{"compound": "Ti2Sn", "space_group": "P-62m", "method": "r2SCAN meta-GGA", "formation energy [eV/atom]": -0.29}
{"compound": "Pr2NiIr3", "space_group": "R-3m, No. 166", "method": "r2SCAN meta-GGA", "bulk modulus [GPa]": 175}
{"compound": "CuAsSe", "space_group": "Pbcn, No. 60", "system": "(001) surface", "method": "r2SCAN meta-GGA", "work function [eV]": 5.15}
{"compound": "Sr4MgFe3O12", "space_group": "Im-3m, No. 229", "system": "neutral oxygen vacancy (V_O), O-rich", "method": "r2SCAN meta-GGA", "formation energy [eV]": 0.26}
{"compound": "CuRuO4", "space_group": "Cmmm", "method": "r2SCAN meta-GGA", "largest atomic moment [μB]": 0.65, "magnetisation [T]": 0.00, "size of the spin polarisation at Fermi level [%]": 0.00, "lead of parallel spins over the best other order [meV per magnetic atom]": -33}
{"compound": "HgZn2Se3", "space_group": "Cc, No. 9", "system": "(010) surface", "method": "r2SCAN+rVV10", "semilocal electron affinity [eV]": 4.99, "semilocal ionisation energy [eV]": 5.85}
{"compound": "Cd2SiO4", "space_group": "Fddd", "method": "r2SCAN+rVV10", "formation energy [eV/atom]": -2.12}
{"compound": "DyPd7Au4", "space_group": "P4/mmm, No. 123", "method": "r2SCAN meta-GGA", "remark": "4f moments left out", "magnetic moment [μB/atom]": 0.00}
{"compound": "delafossite silver aluminium oxide", "space_group": "R-3m, No. 166", "method": "r2SCAN+rVV10", "shear modulus [GPa]": 63, "Young's modulus [GPa]": 169}
{"compound": "calcium titanate-type magnesium aluminium oxide", "method": "r2SCAN meta-GGA", "bulk modulus [GPa]": 218, "experiment": "bulk modulus 204 GPa (powder, X-ray diffraction in a helium-loaded diamond anvil cell)"}
{"compound": "Ti6CN", "space_group": "P-31c, No. 163", "method": "DFT (PBEsol)", "magnetic moment [μB/atom]": 0.00}
{"compound": "Sc2O2(SO3)", "space_group": "P21/c, No. 14", "system": "(100) surface", "method": "r2SCAN meta-GGA", "ionization potential [eV]": 7.15}